How well do first-principles methods describe Cs2H2SiP4O14 (P-1)?

### Volume
| source | value | notes |
|---|---|---|
| DFT (r2SCAN) | 14.6 Å³/atom | calculated |
| measured | 14.38 Å³/atom | diffraction |